Calculated properties

DFT (PBEsol) run on YLa2O3 (P-3m1), -1.2% (0001) biaxial strain (remark: without LO-TO splitting) finished: highest phonon wavenumber at q = 0 (without LO–TO splitting) = 381 cm^-1
PET-OMat-S (machine-learned potential) run on ordered Mg0.5Cd0.5Sc (P4/mmm) (remark: without LO-TO splitting) finished: highest phonon wavenumber at q = 0 (without LO–TO splitting) = 262 cm^-1
BEEF-vdW run on 1T-NbTe2, P = 0.5 GPa (remark: without LO-TO splitting) finished: highest phonon wavenumber at q = 0 (without LO–TO splitting) = 255 cm^-1 [expt.: NbTe2 (monoclinic distorted 1T, C2/m) at ambient pressure: highest zone-centre phonon 254.1 cm⁻¹ (Raman spectroscopy)]
EAM (force field) run on L10 PdCo (remark: without LO-TO splitting) finished: highest phonon wavenumber at q = 0 (without LO–TO splitting) = 259 cm^-1
DFT (r2SCAN) run on InCu2Mg (Fm-3m) (remark: without LO-TO splitting) finished: highest phonon wavenumber at q = 0 (without LO–TO splitting) = 250 cm^-1
hybrid DFT (HSE06) run on Sc2NbZn (P4/mmm), -3.6% biaxial strain in the (100) plane, other dimensions held (remark: without LO-TO splitting) finished: highest phonon wavenumber at q = 0 (without LO–TO splitting) = 258 cm^-1
r2SCAN+rVV10 run on 1T-SiTe2, under biaxial strain of +2.4% in the (0001) plane, other dimensions fixed (remark: without LO-TO splitting) finished: highest phonon wavenumber at q = 0 (without LO–TO splitting) = 328 cm^-1
DFT (PBEsol) run on AlAuCu6 (P-6m2) (remark: without LO-TO splitting) finished: highest phonon wavenumber at q = 0 (without LO–TO splitting) = 279 cm^-1
vdW-DF2 run on CoYH6 (R-3m) (remark: without LO-TO splitting) finished: highest phonon wavenumber at q = 0 (without LO–TO splitting) = 1923 cm^-1
DFT (PBEsol) run on HgBa2O2Br2 (C2/m), -1.2% uniaxial deformation along [001] (remark: without LO-TO splitting) finished: highest phonon wavenumber at q = 0 (without LO–TO splitting) = 578 cm^-1
SevenNet-l3i5 (machine-learned potential) run on CaMgRh2C2 (Fmmm) (remark: without LO-TO splitting) finished: highest phonon wavenumber at q = 0 (without LO–TO splitting) = 906 cm^-1
DFT (PBEsol) run on Mg6SO3Se2 (P1), P = 3 GPa (remark: without LO-TO splitting) finished: highest phonon wavenumber at q = 0 (without LO–TO splitting) = 608 cm^-1
DFT (PBEsol) run on MgCd2Zn2O5 (R3m) (remark: without LO-TO splitting) finished: highest phonon wavenumber at q = 0 (without LO–TO splitting) = 604 cm^-1
DFT (PBEsol) run on Pd2LaCaAs2 (P-3m1), +1.2% uniaxial deformation along [11-20] (remark: without LO-TO splitting) finished: highest phonon wavenumber at q = 0 (without LO–TO splitting) = 227 cm^-1
DFT (PBEsol) run on TiNaKF6 (P312), +1% (10-10) biaxial strain (remark: without LO-TO splitting) finished: highest phonon wavenumber at q = 0 (without LO–TO splitting) = 581 cm^-1
SG4 run on SnSTe (I212121) (remark: without LO-TO splitting) finished: highest phonon wavenumber at q = 0 (without LO–TO splitting) = 315 cm^-1
DFT (r2SCAN) run on epsilon-Ni3N (remark: without LO-TO splitting) finished: highest phonon wavenumber at q = 0 (without LO–TO splitting) = 623 cm^-1
hybrid DFT (HSE06) run on CuNiRhZr (Pmmm), +4.5% strain along [001], no Poisson relaxation (remark: without LO-TO splitting) finished: highest phonon wavenumber at q = 0 (without LO–TO splitting) = 205 cm^-1
optB86b-vdW run on NbAu2 (P6/mmm), at 8 GPa (remark: without LO-TO splitting) finished: highest phonon wavenumber at q = 0 (without LO–TO splitting) = 188 cm^-1
DFT (PBEsol) run on wurtzite MgTe (P63mc), +3% shear strain between [11-20] and [0001] (remark: without LO-TO splitting) finished: highest phonon wavenumber at q = 0 (without LO–TO splitting) = 261 cm^-1
hybrid DFT (HSE06) run on CaHOBr (P63mc) (remark: without LO-TO splitting) finished: highest phonon wavenumber at q = 0 (without LO–TO splitting) = 3779 cm^-1
r2SCAN+rVV10 run on GeO (Imm2), P = 4 GPa (remark: without LO-TO splitting) finished: highest phonon wavenumber at q = 0 (without LO–TO splitting) = 598 cm^-1
DFT (PBEsol) run on Lu2C3N6 (C2/m) (remark: without LO-TO splitting) finished: highest phonon wavenumber at q = 0 (without LO–TO splitting) = 2114 cm^-1 [expt.: Lu2C3N6 (R-3c): highest zone-centre phonon 2080 cm⁻¹ (infrared)]
DFT (PBEsol) run on Cd3Mg2S3Te2 (R3m), +1.6% uniaxial deformation along [11-20] (remark: without LO-TO splitting) finished: highest phonon wavenumber at q = 0 (without LO–TO splitting) = 361 cm^-1